Formula & Space group & Case & Functional & Remark & Result & lab value \\
\hline
Y$_3$ZrSn$_2$ & P$\bar{4}$m2 & - & hybrid DFT (HSE06) & doubtful: it includes the strain energy of another functional's geometry & energy of formation -0.68 eV/atom & - \\
Hg$_4$STe$_3$ & R3m & - & DFT (LDA) & - & volume 31.5 Å³/atom & - \\
PdCu4Sb & F-43m & - & DFT (r2SCAN) & - & lattice constant a 6.917 Å; density 9.683 g/cm³; mean distance to the nearest neighbour 2.579 Å; shortest distance from Sb to its first shell of neighbours 2.869 Å; longest distance from Sb to its first shell of neighbours 2.995 Å & - \\
MgZnO$_2$ & P$\bar{4}$m2 & at 1.5 GPa & DFT (PBEsol) & without LO-TO splitting & top optical phonon 548 cm-1 & - \\
VPd & P4/mmm & - & DFT (PBEsol) & without LO-TO splitting & top optical phonon 240 cm-1 & - \\
Ti$_2$ZnGe & I4/mmm & - & DFT (LDA) & - & volume 14.4 Å³/atom & - \\
Sr$_4$PtPd & C2/m & - & optB88-vdW & - & energy of formation -0.58 eV/atom & - \\
PbSnSSe & P2/m & +0.8% biaxial strain in the (010) plane & r²SCAN+rVV10+SOC & - & volume 26.6 Å³/atom & - \\
ZrTi2AgN & P4/mmm & - & hybrid DFT (HSE06) & - & theoretical band gap 0.00 eV & - \\
ScAl$_5$N$_6$ & P31m & - & DFT (PBEsol) & - & shear modulus (Hill average) 96.26 GPa; Young's modulus (Hill average) 247.1 GPa; elastic constant C11 333.5 GPa; elastic constant C12 145.9 GPa; elastic constant C13 122.1 GPa & - \\
BeZn4S5 & I-4m2 & +2.4% biaxial strain in the (001) plane, other dimensions held & DFT (r2SCAN) & - & mean distance to the nearest neighbour 2.313 Å; shortest distance from Be to its first shell of neighbours 2.214 Å; longest distance from Be to its first shell of neighbours 2.214 Å & - \\
Au$_2$SnSb & R3m & - & DFT (r2SCAN) & - & volume 23.7 Å³/atom & - \\
SrPbP & P4/nmm & - & DFT (r2SCAN) & - & lowest optical phonon at the zone centre (negative if imaginary) 40.58 cm⁻¹ & - \\
LaLu3O6 & Pmn21 & -1% biaxial strain in the (100) plane & DFT (r2SCAN) & - & lowest optical phonon at the zone centre (negative if imaginary) 49.88 cm⁻¹; mean electronic relative permittivity 4.598; long-wavelength refractive index (mean over directions) 2.144 & - \\
thortveitite (Sc$_2$Si$_2$O$_7$) & C2/m & -1.5% biaxial strain in the (100) plane & DFT (LDA) & - & volume 11.0 Å³/atom & unstrained Sc2Si2O7 (C2/m): volume = 11.47 Å³/atom (diffraction) \\
Ni$_9$FeSn$_2$ & Immm & - & PBEsol+DMFT & - & theoretical band gap 0.00 eV & - \\
GaAl2N3 & I-4m2 & +0.8% uniaxial strain along [100] & hybrid DFT (HSE06) & - & theoretical smallest direct gap 4.534 eV & GaAl2N3 (alloy, P63mc): band gap = 4.87 eV (film, optical transmittance and reflectance) \\
CsRbZn2Sb2 & P-3m1 & - & DFT (PBEsol) & - & lowest optical phonon at the zone centre (negative if imaginary) 33.95 cm⁻¹; mean lattice thermal conductivity at 300 K 1.917 W/(m K); lattice thermal conductivity across the c axis at 300 K 2.504 W/(m K); lattice thermal conductivity along the c axis at 300 K 0.742 W/(m K); mean lattice thermal conductivity at 300 K with a single isotope of each element 1.951 W/(m K) & - \\
TiCoIrAl & Pmmm & - & DFT (r2SCAN) & - & volume 13.5 Å³/atom & - \\
PbSnO3 & R3m & - & hybrid DFT (HSE06) & - & theoretical smallest direct gap 4.041 eV & PbSnO3 (Fd-3m): band gap = 2.8 eV (powder, UV-vis diffuse reflectance) \\
WTaAl$_2$ & Cmmm & - & DFT (r2SCAN) & without LO-TO splitting & top optical phonon 360 cm-1 & - \\
SrSnS$_2$ & Cm & on the lattice of SrSnSe2 & hybrid DFT (HSE06) & - & theoretical smallest direct gap 1.380 eV & - \\
MgBeC$_4$ & Cmmm & - & SCAN & - & hole mass (harmonic mean over directions) 1.502 m_e & - \\
AgSb$_3$O$_6$ & P2/m & - & DFT (r2SCAN) & - & energy of formation -1.02 eV/atom & - \\
ScAu$_5$ & P4/mmm & on the lattice of YAu5 & DFT (PBEsol) & - & phonon-limited resistivity at 300 K 17.8 μΩ cm & - \\
Ag$_2$HgGeS$_4$ & I$\bar{4}$2m & -3% biaxial strain in the (001) plane & PET-OMAD-S (machine-learned potential) & - & lowest optical phonon at the zone centre (negative if imaginary) 29.02 cm⁻¹ & - \\
AgInSTe & I2$_1$2$_1$2$_1$ & - & MACE-MPA-0 (machine-learned potential) & - & energy of formation -0.35 eV/atom & - \\
Cu$_2$GaAlS$_4$ & I$\bar{4}$2m & - & DFT (r2SCAN) & doubtful: two programs disagree under PBEsol & lattice thermal conductivity across the c axis at 300 K 9.248 W/(m K) & - \\
Sr$_2$CdI$_6$ & P$\bar{3}$1m & at 1.5 GPa & PET-OMat-S+D3(BJ) (machine-learned potential) & without LO-TO splitting & top optical phonon 152 cm-1 & - \\
SnGe & P3m1 & at 4.5 GPa & DFT (r2SCAN) & - & lattice constant a 4.226 Å; lattice constant c 10.47 Å; density 5.884 g/cm³; mean distance to the nearest neighbour 2.567 Å; shortest distance from Sn to its first shell of neighbours 2.578 Å; longest distance from Sn to its first shell of neighbours 2.696 Å & - \\
B3N2P & Imm2 & +1.2% biaxial strain in the (100) plane & DFT (r2SCAN) & - & energy relative to the unstrained cell 4.847 meV/atom; mean in-plane stress, positive in tension 8.643 GPa & - \\
SiC & C2/m & - & DFT (r2SCAN) & - & volume 10.8 Å³/atom & SiC (R3m): volume = 10.33 Å³/atom (diffraction) \\